Simulation summary

compound, space group, system, theory, remark, result, experiment
FePtPdNi5, P4/mmm, "Co substituting for Ni (next to 4 Fe and 8 Ni), 1 in 20", r²SCAN, -, substitution energy 0.16 eV, -
orthorhombic ordered Cd₀.₅Hg₀.₂₅Zn₀.₂₅Te, "Pmm2, no. 25", "neutral cadmium vacancy, 32-site supercell, all Δμ = 0 relative to the elemental phases", r²SCAN, doubtful, formation enthalpy 2.43 eV, -
Ca2CdSb2, Pnma, -, SevenNet-0 (machine-learned potential), -, average volume per atom 29.9 Å³ per atom, "volume = 29.25 Å³/atom (120 K, diffraction)"
monoclinic Si₂C₃, "Cm, no. 8", "neutral silicon vacancy (site 4 of 4), 50-atom host supercell, Si-rich regime", revTPSS, doubtful: it includes the strain energy of another functional's geometry, formation enthalpy 4.87 eV, -
Mn2CoO6, -, "neutral O vacancy (next to 1 Co and 2 Mn) in a sheet, 27-atom cell", HISS, not the ground state, total spin magnetic moment of the cell 21 μ_B; maximum local spin moment 2.819 μ_B, -
InGa2Te4, I-4, "neutral Ga vacancy, 35-atom cell", MS0, -, DOS near E_F (about ±0.4 eV) 0.266 states/eV per atom, -
monoclinic ordered RbLiZnTe₁.₅S₀.₅, "C2, no. 5", -, HSE, -, formation enthalpy -1.04 eV per atom, -
(010)-oriented monoclinic Zr₂TiC₂ surface, "C2/m, no. 12", t_film = 7.0 Å, HSE, doubtful: it includes the strain energy of another functional's geometry, surface energy 1.73 J/m², -
orthorhombic La₂Pd₃InGa₄, "C222, no. 21", -, GGA-PBEsol, -, DOS near E_F (about ±0.4 eV) 0.586 states/eV per atom, -
rhombohedral MgCu₅, "R32, no. 155", "neutral nitrogen interstitial, 24-atom host supercell, Mg-rich regime", HSE, doubtful: it includes the strain energy of another functional's geometry, formation enthalpy 1.70 eV, -
monoclinic ordered PbCd₀.₅Hg₀.₅Sn₂Se₄, "P2/m, no. 10", -, PET-OMAD-S (machine-learned potential), -, Debye temperature Θ_D from the average sound velocity 187.5 K, -
Co2PtRh12, I4/m, -, PET-OMat-S (machine-learned potential), -, average volume per atom 13.8 Å³ per atom, -
tetragonal Fe₁₃Ir₃, "P4/mmm, no. 123", -, HSE, -, DOS near E_F (about ±0.4 eV) 0.390 states/eV per atom; spin polarization ratio near the Fermi energy -45.12 %; maximum local spin moment 3.272 μ_B, -
(112̄0)-oriented rhombohedral Na₄AgCl₅ surface, "R3̄m, no. 166", t_film = 5.9 Å, GGA-PBEsol, -, conduction band minimum below the vacuum level 2.42 eV, -
(101̄0)-oriented hexagonal Ca₃PdIn₃Sn₂ surface, "P6̄2m, no. 189", t_film = 13.1 Å, r²SCAN+D3(BJ)-ATM, -, E_vac − E_F 3.46 eV, -
Ru2Co2NiAl5, R-3m, "(11-20) surface, 6.1 Å film", HSE, doubtful: it includes the strain energy of another functional's geometry, surface energy 2.49 J/m², -
(101̄1)-oriented rhombohedral Hf₃N₂ surface, "R3̄c, no. 167", t_film = 4.6 Å, GGA-PBEsol, -, DOS near E_F (about ±0.2 eV) 0.547 states/eV per atom, -
alpha-PbO2-type tin(IV) oxide, "Pbcn, no. 60", "hydrogen dopant on an oxygen site, 1-in-16 replacement", HSE, -, computed width of the largest electronic gap close to E_F 3.418 eV; computed energy gap between occupied and unoccupied states 0.000 eV, "SnO2 (Pbcn): band gap = 3.74 eV (film, optical transmission)"
monoclinic Sn₃Ge₇Si₂, "Cm, no. 8", "neutral germanium vacancy (site 5 of 7), 36-site supercell, all Δμ = 0 relative to the elemental phases", r²SCAN, -, formation enthalpy 2.34 eV, -
orthorhombic HfV₂P, "Cmcm, no. 63", "neutral boron interstitial, 24-site supercell, all Δμ = 0 relative to the elemental phases", HSE, doubtful: it includes the strain energy of another functional's geometry, formation enthalpy -0.21 eV, -
tetragonal BaCu₃In, "I4mm, no. 107", -, PET-OMat-S (machine-learned potential), -, average volume per atom 22.0 Å³ per atom, -
Bi2O2Se, I4/mmm, "Cd substituting for Bi, 1 in 10", r²SCAN, -, maximum local spin moment 0.198 μ_B, -
orthorhombic Hf₂TiNi₂, "Immm, no. 71", -, r²SCAN, -, lattice parameter along the a axis 3.319 Å; b lattice parameter 5.769 Å; c 8.565 Å; crystallographic density D_x 10.58 g/cm3; average nearest-neighbour interatomic distance 2.493 Å; smallest interatomic separation 2.361 Å, -
ZrNiBi, F-43m, -, r²SCAN, -, compression modulus 114 GPa, -